First-principles data

PBE+D3(BJ) gives ordered Bi2Se0.5Te2.5 (P2/m) a theoretical energy band gap of 0.15 eV. optB88-vdW predicts that the (11-20) surface plane of ordered SnS0.5Se0.5 (R-3m) (film 8.3 angstroms in thickness) has a theoretical energy band gap of 0.80 eV. Experiment gives BN (R3m) an optical gap of 6.15 eV (film, 1 layer, 4 K, deep-UV reflectance contrast). PBE predicts that a 2D form of r-boron nitride (2-layer) has a theoretical energy band gap of 4.46 eV. PBE gives the (11-20) surface plane of HfZrNbN3 (P3m1) (film 8.0 angstroms in thickness) a theoretical energy band gap of 0.00 eV. PBEsol gives the (110) surface plane of MnPd2Li (Fm-3m) (film 4.3 angstroms in thickness) a theoretical energy band gap of 0.00 eV. When bulk PdTe2 (C6, P-3m1) is measured, the band gap is 0 eV (a metal, no gap). HSE06 predicts that the (111) surface plane of palladium ditelluride (Pa-3) (film 3.8 angstroms in thickness) has a theoretical energy band gap of 0.00 eV. PBE gives a (001) surface slab of titanium monocarbide (roughly 11 Å in thickness, outermost Ti sites occupied by V) a theoretical energy band gap of 0.00 eV. HSE06 gives TaNbO5 (P2/m) a theoretical energy band gap of 4.10 eV. Experiment gives PtS2 (1T layered, P-3m1) a band gap of 1.03 eV (few layers, film, 3.8 nm, 77 K, STS). PBE gives a 2D form of 1T-platinum(IV) sulfide (4-layer) a theoretical energy band gap of 0.59 eV. LDA predicts that H16As3PF4 (Cm) has a theoretical energy band gap of 5.46 eV. PBEsol predicts that the (10-10) surface plane of MgYAg (P-62m) (film 13.1 angstroms in thickness) has a theoretical energy band gap of 0.00 eV. r2SCAN+rVV10 predicts that Ga3SeS2 (C2/m) has a theoretical energy band gap of 1.78 eV. HSE06+D4 predicts that ordered Cd0.5Zn0.5O (P3m1) has a theoretical energy band gap of 1.46 eV. LDA predicts that magnesium gallium oxide (R3m) has a theoretical energy band gap of 2.57 eV. HSE06 predicts that the (010) surface plane of digold trisulfide (Fdd2) (film 10.6 angstroms in thickness) (remark: doubtful: the step to a band edge, which was taken from another method's bands, may not hold here) has a theoretical energy band gap of 1.02 eV. Experiment gives bulk Sb2Te3 (R-3m) a band gap of 0.3 eV (300 K). r2SCAN+D3(BJ) gives a 2D form of antimony tritelluride (R-3m) (2-layer) a theoretical energy band gap of 0.52 eV. PBE predicts that a (010) surface slab of TiAl2 (roughly 12 Å in thickness, outermost Al sites occupied by Ni) has a theoretical energy band gap of 0.00 eV. Experiment gives PbTe0.5Se0.5 (alloy, Fm-3m) a band gap of 0.3 eV (300 K, optical gap). revTPSS predicts that ordered PbTe0.5Se0.5 (Cm) (remark: doubtful: the gap is so narrow that the bands may be crossed or inverted) has a theoretical energy band gap of 0.11 eV. When NaYS2 (R-3m) is measured, the band gap is 4.01 eV (doped, band edge in photoluminescence excitation). PBE0@PBE predicts that the (11-20) surface plane of sodium yttrium sulfide (R-3m) (film 8.0 angstroms in thickness) has a theoretical energy band gap of 4.35 eV. As measured, bulk SiO2 (phase not stated) has a band gap of 9.0 eV (indirect). HSEsol predicts that the (110) surface plane of silicon dioxide (C2221) (film 12.9 angstroms in thickness) has a theoretical energy band gap of 3.99 eV. Experimentally, GeO2 (rutile, P42/mnm) has a band gap of 4.68 eV. PBE predicts that β-quartz germanium oxide (P6222) has a theoretical energy band gap of 3.18 eV. As measured, bulk LiI (Fm-3m) has a band gap of 5.9 eV. HSE06@PBE gives the (110) surface plane of lithium iodide (Fm-3m) (film 17.0 angstroms in thickness) a theoretical energy band gap of 4.68 eV. PBEsol predicts that a (10-10) surface slab of ditantalum carbide (thickness ≈ 11 Å) has a theoretical energy band gap of 0.00 eV. In the lab, Ga2O3 (C2/m) shows a band gap of 4.85 eV (β, approximate). PBE0@PBE predicts that β-Ga2O3 (C2/m) has a theoretical energy band gap of 4.38 eV. HSE06 gives the (11-20) surface plane of ordered Cd0.5Hg0.5S0.5Se0.5 (R3m) (film 8.4 angstroms in thickness) a theoretical energy band gap of 1.93 eV. In the lab, bulk InGaO3 (β-Ga2O3 type, C2/m) shows a band gap of 3.3 eV (approximate). HSE06@PBE predicts that the (100) surface plane of β-InGaO3 (film 12.7 angstroms in thickness) (remark: doubtful: differences from other cells or methods may come from unequal k-meshes, smearings or other settings) has a theoretical energy band gap of 3.41 eV. PBEsol gives a (111) surface slab of Ag3Zn (roughly 9 Å in thickness, outermost Ag sites occupied by Pt) a theoretical energy band gap of 0.00 eV. HSE06@PBE predicts that a 2D form of cadmium(II) bromide has a theoretical energy band gap of 4.42 eV. r2SCAN+D3(BJ) gives a sheet of Bi2Sb4Se6Te3 (C2/m) (2 layers) a theoretical energy band gap of 0.81 eV. PBE predicts that the (11-20) surface of Si2GeSn (P3m1) (6.2 Å film, hydrogen-capped) has a theoretical energy band gap of 1.98 eV. Measurements on NiSi (Pnma) find a band gap of 0 eV (metallic, no gap). optB88-vdW gives MnP-type nickel monosilicide a theoretical energy band gap of 0.00 eV. As measured, MnBi2Te4 (R-3m) has a band gap of 0.06 eV (film, 2 layers, 7 eV laser ARPES). vdW-DF-C09 predicts that a sheet of MnBi2Te4 (R-3m) (1 layer) has a theoretical energy band gap of 0.70 eV.